With PBEsol, we obtain for ordered CdS0.5Se0.5 (P3m1, trigonal) (biaxially strained by +2.25% in the (0001) plane) a lattice constant a of 4.310 Å, a lattice constant c of 6.743 Å, a density of 5.141 g/cm³, a mean distance to the nearest neighbour of 2.573 Å, a shortest distance from Cd to its first shell of neighbours of 2.539 Å and a longest distance from Cd to its first shell of neighbours of 2.654 Å.
Calculations on C2NbSi (Pm, monoclinic) with PBE yield an energy of formation of 0.08 eV/atom.
With r2SCAN, we obtain for the Zr-Os compound ZrOs2 (P63/mmc, hexagonal) (biaxially strained by +2.4% in the (0001) plane) a lattice constant a of 5.324 Å, a lattice constant c of 8.375 Å, a density of 15.24 g/cm³, a mean distance to the nearest neighbour of 2.718 Å, a shortest distance from Zr to its first shell of neighbours of 3.025 Å and a longest distance from Zr to its first shell of neighbours of 3.266 Å. In experiments on unstrained ZrOs2 (C14, P63/mmc), a = 5.2, c = 8.53 Å.
Calculations on NaLaHf2Te6 (Amm2) with r2SCAN yield a calculated band gap of 0.00 eV.
Calculations on YAgCoF6 (yttrium silver cobalt fluoride) (P321, trigonal) with PBE+U yield a lattice constant a of 9.680 Å and a lattice constant c of 5.042 Å.
With AM05, we obtain for Cd2C (Fm-3m) a volume of 16.2 Å³/atom.
Calculations on Ga2TeSe (P-3m1) (-3.6% uniaxial strain along [0001], other dimensions held) with HSE06 yield a calculated band gap of 0.83 eV. Experimentally, GaTe0.5Se0.5 (alloy, monoclinic, C2/m) has a band gap of 1.8 eV (nanostructure, photoluminescence).
Calculations on AlBN2 (Amm2, orthorhombic) with r2SCAN yield a calculated smallest direct gap of 3.566 eV.
Calculations on hcp Co (biaxially strained by +2.4% in the (0001) plane) with PET-OMat-S (machine-learned potential) yield a lowest optical phonon at the zone centre (negative if imaginary) of 151.7 cm⁻¹.
Calculations on Co6GeSi5 (Pmm2, orthorhombic) with PBE+D2 yield a calculated band gap of 0.00 eV.
Calculations on ordered Ge0.2Si0.8 (R3m, rhombohedral) (biaxially strained by +0.75% in the (0001) plane) with PBE yield a calculated band gap of 0.63 eV. Experimentally, Ge0.2Si0.8 (alloy, amorphous) has an optical gap of 1.62 eV (film, hydrogenated (a-Si1-xGex:H), glow discharge).
With WC, we obtain for NaTl-type LiZn (Fd-3m, cubic) a density of states within about 0.2 eV of the Fermi level of 0.304 states/eV per atom and a mean Fermi velocity of 10.18 10⁵ m/s.